Calculated properties

| formula | symmetry | system | expt. | method | volume [Å3/atom] |
|---|---|---|---|---|---|
| tetragonal Zr₃O₄S₂ | I4/mmm, no. 139 | - | - | DFT-r2SCAN | 12.8 |
| hexagonal Hg | P6/mmm, no. 191 | NM calculation | Hg (P21/c): volume = 45.13 Å³/atom (diffraction) | DFT-PBE | 29.6 |
| tetragonal NaGdO₂ | I4₁/amd, no. 141 | - | volume = 14.28 Å³/atom (diffraction) | DFT-PBE | 14.5 |
| tetragonal SrNiSi₂O₆ | I4, no. 79 | - | - | r²SCAN+U | 12.7 |
| orthorhombic BaSnS₃ | C222₁, no. 20 | - | - | r²SCAN+rVV10 | 28.6 |
| cubic BaTm₂O₄ | Fd3̄m, no. 227 | - | - | DFT-PBE | 17.2 |
| monoclinic Cr₃O₅ | C2/c, no. 15 | - | - | r²SCAN+U | 9.9 |
| NaPd | P-6m2 | - | - | DFT-r2SCAN | 17.1 |
| ZnGaAsTe | Pmm2 | - | - | r²SCAN+rVV10 | 25.1 |
| KTl2MoF6 | Fm-3m | - | volume = 18.09 Å³/atom (diffraction) | r²SCAN+U | 18.6 |
| rhombohedral Pa₄C₃ | R3̄m, no. 166 | - | - | DFT-r2SCAN | 17.6 |
| orthorhombic TlNiCl₃ | Pnma, no. 62 | - | - | r²SCAN+U+rVV10 | 22.9 |
| rhombohedral MgZrS₂ | R3̄m, no. 166 | NM calculation | - | DFT-r2SCAN | 17.6 |
| orthorhombic La₃AcO₄Cl₄ | Pmm2, no. 25 | - | - | DFT-HSE06 | 20.1 |
| Ca2Tb3GaSi2 | Cmcm | - | - | DFT-r2SCAN | 26.1 |
| orthorhombic RbCoF₄ | Aem2, no. 39 | - | - | r²SCAN+U | 15.4 |